| crystal | symmetry | case | measured | method | calculated electronic band gap [eV] |
|---|---|---|---|---|---|
| triclinic Au2Tl2I3Br5 | #1 | -1.5% biaxial strain in the (001) plane | - | DFT (LDA) | 0.16 |
| elpasolite-type Cs2AgInF6 | - | - | - | DFT (LDA) | 1.71 |
| trigonal Ti4Si2CN | #164 | - | - | DFT-HSE06 | 0.00 |
| cubic Yb6LuScO2 | #225 | - | - | DFT-HSE06 | 0.00 |
| MgZnPb2Br8 | C2/m | -4.5% uniaxial strain along [010], other dimensions held | - | HLE17 | 3.24 |
| hexagonal LaCoZn | #187 | - | - | LAK | 0.00 |
| monoclinic La4Te2Se2HF3 | #8 | - | - | DFT (LDA) | 1.02 |
| zircon-type yttrium orthovanadate | - | - | optical gap = 3.78 eV (at an unstated temperature, by optical absorption, on a single crystal) | DFT-HSE06 | 4.49 |
| rhombohedral Ag2Ga2SSe3 | #160 | - | - | HSE06+D3(BJ) | 0.00 |
| monoclinic RhGaBr6 | #5 | - | - | DFT-r2SCAN | 1.94 |
| 15R-zinc(II) sulfide | #160 | -3% uniaxial strain along [1-100] | unstrained ZnS (sphalerite, F-43m): band gap = 3.6 eV | MS0 | 2.73 |
| trigonal BaMgAg2V2O8 | #147 | +0.75% uniaxial strain along [1-100] | - | DFT-HSE06 | 4.35 |